tetragonal Sr$_2$FeAsO$_6$ (No. 87), spins alternating (101) planes by DFT-r2SCAN => calculated energy band gap 1.8 eV
monoclinic Cs$_2$CoSeSF (No. 8), +2% uniaxial strain along [11-20] by DFT-HSE06 => calculated energy band gap 1.9 eV
SrCu2SiS4 (P-421m) by DFT-HSE06 => calculated energy band gap 0.0 eV [measured: SrCu2SiS4 (trigonal): band gap 3.4 eV]
chalcopyrite magnesium germanium arsenide, +1.2% biaxial strain in the (100) plane by PBE0-1/3 => calculated energy band gap 2.6 eV
hexagonal MnGa$_2$Al$_6$ (No. 189) by DFT (LDA) => calculated energy band gap 0.0 eV
FePb4 (P4/mcc) by DFT-HSE06 => calculated energy band gap 0.0 eV
monoclinic Ti$_3$VB$_4$ (No. 8), -0.75% uniaxial strain along [100] by DFT-r2SCAN => calculated energy band gap 0.0 eV
orthorhombic Ta$_2$Nb$_2$Ru$_5$ (No. 71) by DFT-HSE06 => calculated energy band gap 0.0 eV
triclinic C$_{10}$HgMn$_2$O$_{10}$ (No. 2), at 3 GPa by DFT-HSE06 => calculated energy band gap 3.8 eV
P4SeO7 (P-1) by B3PW91 => calculated energy band gap 4.8 eV
hexagonal VCu$_3$ (No. 194) by DFT-HSE06 (remark: not the ground state) => calculated energy band gap 0.0 eV
tetragonal Rb$_2$NiBr$_5$ (No. 107) by PBE0-1/3 => calculated energy band gap 1.8 eV
orthorhombic PbSnMgTe$_3$ (No. 44), +3% biaxial strain in the (100) plane, other dimensions held by DFT-HSE06 => calculated energy band gap 0.5 eV
massicot (lead(II) oxide), -0.8% uniaxial strain along [001] by CAM-B3LYP => calculated energy band gap 5.9 eV [measured: unstrained PbO (β-PbO massicot, orthorhombic, Pbcm): band gap 2.7 eV]
tetragonal AgAlSiO$_4$ (No. 82) by DFT-r2SCAN => calculated energy band gap 2.7 eV
monoclinic ZnAl$_2$SnN$_4$ (No. 6), Pm order with 46% unlike pairs by GW (G0W0 from HSE06) => calculated energy band gap 2.6 eV
cubic Mg$_4$Rh$_8$Al$_3$Si (No. 221) by r²SCAN+rVV10 => calculated energy band gap 0.0 eV
Y2Pt4ZnGa3 (P-4m2), -3.6% uniaxial strain along [110], other dimensions held by DFT-r2SCAN => calculated energy band gap 0.0 eV
α-TiPt, +3% uniaxial strain along [010] by DFT-PBEsol => calculated energy band gap 0.0 eV
monoclinic Ga$_2$AlN$_3$ (No. 8) by HSE06@PBE => calculated energy band gap 3.9 eV [measured: Ga2AlN3 (alloy, P63mc): band gap 4.09 eV (film, photoluminescence peak)]
rock-salt HgSe (Fm-3m), at 1.5 GPa by HSE12s => calculated energy band gap 0.0 eV [measured: HgSe (F-43m) at ambient pressure: band gap 0.0 eV (zero-gap material)]
monoclinic V$_3$SnO$_8$ (No. 3) by rMS-RPBEl => calculated energy band gap 0.0 eV
Li2Nb2SeTe3 (P3m1), at 4 GPa by r²SCAN50 => calculated energy band gap 2.6 eV
rhombohedral La$_2$GeCl$_2$ (No. 166), +0.8% biaxial strain in the (0001) plane by HSE06+D3 => calculated energy band gap 0.8 eV